Simulation summary

Within r2SCAN, Li4ScF7 (P-1) is found to have an E_form of -3.44 eV/atom.
Within r2SCAN, Ba3NiRuIrO9 (P-3m1) is found to have an E_form of -1.98 eV/atom.
Within r2SCAN, Ta2Fe3Ga (P6_3/mmc) is found to have an E_form of -0.21 eV/atom.
SrS2 (I4/mcm) was studied in r2SCAN, where its E_form equals -1.62 eV/atom.
Within r2SCAN, TaNiPt2 (I4/mmm) is found to have an E_form of -0.69 eV/atom.
ZrIrSi (Pnma) was studied in r2SCAN, where its E_form equals -1.20 eV/atom.
Within HSE06, Mg4MnTe4Se (Cm) is found to have an E_form of -1.05 eV/atom.
Mg5TeSe4 (I-4m2) was studied in HSEsol, where its E_form equals -1.32 eV/atom.
Within r2SCAN, CuGeSiP3 (Cc) is found to have an E_form of -0.21 eV/atom.
Sc3In3Ga2TaO14 (P321) (spin-unpolarized) was studied in r2SCAN, where its E_form equals -2.50 eV/atom.
MnAlGe (Fdd2) was studied in r2SCAN, where its E_form equals -0.11 eV/atom.
Within r2SCAN+rVV10, Ag2ZnSiTe4 (I-4) is found to have an E_form of -0.20 eV/atom.
Within r2SCAN+U, Ni2Te3O8 (C2/c) is found to have an E_form of -1.23 eV/atom.
Within r2SCAN, Ru2CrGe (Fm-3m) is found to have an E_form of -0.30 eV/atom.
KNa2PS4 (I-42m) was studied in r2SCAN, where its E_form equals -1.09 eV/atom.
Within r2SCAN, Ti2PdCu2 (Immm) (spin-unpolarized) is found to have an E_form of -0.25 eV/atom.
Experiment gives Mg2SiO4 (Imma) a formation enthalpy of -2147 kJ/mol (powder, 298 K, drop-solution calorimetry). Within r2SCAN, wadsleyite (Mg2SiO4) (Imma) is found to have an E_form of -3.04 eV/atom.
RbSrBO3 (P2_13) was studied in r2SCAN, where its E_form equals -2.68 eV/atom.
Within r2SCAN, Nb4Fe3 (P6/mmm) is found to have an E_form of -0.01 eV/atom.
Measurements on SrH2 (Pnma) find a formation enthalpy of -177 kJ/mol (α, PbCl2 type, 298 K). Within r2SCAN+rVV10, orthorhombic SrH2 is found to have an E_form of -0.69 eV/atom.
Within r2SCAN0, PbSnO4 (Cmmm) is found to have an E_form of -1.36 eV/atom.
CeCrN2 (Pnma) was studied in r2SCAN, where its E_form equals -1.28 eV/atom.
Within r2SCAN, pyrite-type PdN2 (Pa-3) is found to have an E_form of 0.42 eV/atom.
Bi3Se2S2 (C2/m) was studied in r2SCAN+rVV10, where its E_form equals -0.29 eV/atom.
In experiments on Ge4Sb2Te7 (R-3m), the formation enthalpy is -134.9 kJ/mol (layered tetradymite-like, 298 K, silver-saturated, extrapolated from 455-505 K, EMF of galvanic cells). Within r2SCAN+rVV10, rhombohedral Ge4Sb2Te7 is found to have an E_form of -0.07 eV/atom.
Within r2SCAN, TiGeSi (Cmcm) is found to have an E_form of -0.45 eV/atom.
Mn3AlC (Pm-3m) was studied in r2SCAN, where its E_form equals -0.18 eV/atom.
Within r2SCAN, Sc3PtGe3 (C2/m) is found to have an E_form of -0.98 eV/atom.
Within r2SCAN+rVV10, ClF5 (Cmc21) is found to have an E_form of -0.72 eV/atom.
Within r2SCAN, NdFeRu (Imma) is found to have an E_form of -0.08 eV/atom.
glaserite-type Tl2MoO4 (P-3m1) was studied in r2SCAN, where its E_form equals -1.67 eV/atom.
Within r2SCAN, Na3BiO3 (I-43m) is found to have an E_form of -1.56 eV/atom.